* Ag3 Ta1 (P4/mmm): SCAN (remark: doubtful: the cell and its end members may not have kept one structure) ΔH_mix from the Im-3m end members Ta and Ag 370.8 meV/atom
* As4 Cu4 Sr3 (P-3m1), substitutional La on the Sr site (site 2 of 2), 1 in 9: DFT-r2SCAN DOS near EF (about ±0.4 eV) 0.349 states/eV per atom
* SrCa3Ag4 (Pmm2), neutral Sr-on-Ca antisite (site 3 of 3), 32-atom cell, from the pure elements: DFT-r2SCAN energy of formation 0.1 eV
* Al2 N1 Sc6 (Fm-3m): r²SCAN+SOC DOS near EF (about ±0.4 eV) 0.856 states/eV per atom
* Ba1 O3 Si1 (R-3m): AM05 (remark: doubtful: it includes the strain energy of another functional's geometry) formation energy -2.8 eV atom⁻¹; vs experimental value: Ba1 O3 Si1 (P212121): formation enthalpy -1618 kJ/mol (298 K)
* Cl2 P1 Rh1 (P3m1), two-dimensional (2D) nanosheet, 1 layer: HISS (remark: doubtful) electron affinity 4.5 eV
* Al1 In1 N6 Sc4 (P2/m), neutral N-site vacancy (site 2 of 4), 24-atom cell, from the pure elements: DFT-r2SCAN energy of formation 3.1 eV
* (11-20) N1 Sc2 Sn1 surface (R-3m), 4.9 Å film: DFT-r2SCAN DOS near EF (about ±0.2 eV) 0.939 states/eV per atom
* Au2Ag3 (C2/m), (001) surface, 4.5 Å film: MS1 computed electronic band gap 0.0 eV
* Al1 Cu2 Ni1 (I4/mmm), substitutional Ge on the Al site, 11.1% Ge: DFT-r2SCAN DOS near EF (about ±0.4 eV) 0.413 states/eV per atom
* (1 1 0) As1 Li2 Na1 O4 surface (Pmn2_1), 8.4 Å film: r²SCAN+rVV10 (remark: doubtful: it includes the strain energy of another functional's geometry) surface formation energy 0.6 J/m^2
* PtSn2 (P21/c): PET-OMat-S (machine-learned potential) mean atomic volume 24 Å^3/atom; vs experimental value: PtSn2 (Fm-3m): volume 22.19 Å³/atom (diffraction)
* (1 1 0) F6 K1 Mn1 Rb1 surface (F-43m), 8.8 Å film: SevenNet-l3i5+D3(BJ) (machine-learned potential) surface formation energy 0.3 J/m^2
* LaRu2Ga2 (I4/mmm), Au substituting for Ru, 1 in 10: PET-MAD-S 1.6 (machine-learned potential) substitution energy -0.8 eV
* full-Heusler FeCo2Ga: optPBE-vdW DOS near EF (about ±0.4 eV) 0.513 states/eV per atom, spin polarisation in the vicinity of the Fermi level -16.86 %, largest local spin magnetic moment μ_spin 2.715 μ_B
* (0 1 0) Nb1 O4 Rh1 surface (P2/c), 17.1 Å film: HISS computed lowest direct bandgap 3.363 eV